First-principles data

Sn5S8Se2 (space group P3m1) / PBE+D3(BJ) / cell volume per atom: 23.0 Å3/atom
Nd2CuO4 (space group Fmmm) / MACE-MPA-0 (machine-learned potential) / cell volume per atom: 13.1 Å3/atom [measured: Nd2CuO4 (I4/mmm): volume 13.57 Å³/atom (293 K, diffraction)]
Cu2TlInSe4 (space group I-4), +2.4% axial strain along [001] at fixed cross-section / PBE / E_strain: 2.763 meV per atom / uniaxial stress (tension positive): 1.536 GPa
ScInGeS (space group P3m1) / vdW-DF-cx / minimum optical phonon frequency ω_min at the Γ point (imaginary modes negative): 80.00 1/cm
Hf2Zr5N7 (space group C2/m), C2/m order with 38% unlike pairs / PET-OMat-S (machine-learned potential) / ΔHf: -1.82 eV atom⁻¹
1T-TaS2 (space group P-3m1) / r2SCAN+rVV10 / minimum optical phonon frequency ω_min at the Γ point (imaginary modes negative): 222.5 1/cm
CoPdSn4 (space group P4/mmm) / RPBE / minimum optical phonon frequency ω_min at the Γ point (imaginary modes negative): 68.14 1/cm
Co2ZrSi2 (space group I4/mmm), -1% biaxial strain in the (110) plane / r²SCAN / cell volume per atom: 13.1 Å3/atom
Ti2MoWFe8 (space group P3m1) / PET-OMat-S (machine-learned potential) / G_Hill: 77.27 GPa / VRH Young's modulus: 196.9 GPa / elastic constant C11: 252.6 GPa / elastic constant C12: 80.47 GPa / elastic constant C13: 93.49 GPa / elastic constant C33: 268.9 GPa
B2PSb (space group R3m), under 8 GPa / LDA / minimum optical phonon frequency ω_min at the Γ point (imaginary modes negative): 144.1 1/cm
BN (space group F-43m), -1.6% biaxial strain in the (001) plane / MACE-MPA-0+D3(BJ) (machine-learned potential) / E_strain: 6.587 meV per atom / mean in-plane stress σ∥ (positive = tensile): -11.26 GPa
Hg4CdSeTe4 (space group I-4) / SevenNet-l3i5 (machine-learned potential) / G_Hill: 11.95 GPa / VRH Young's modulus: 32.19 GPa / elastic constant C11: 47.65 GPa / elastic constant C12: 26.34 GPa / elastic constant C13: 30.76 GPa / elastic constant C33: 44.26 GPa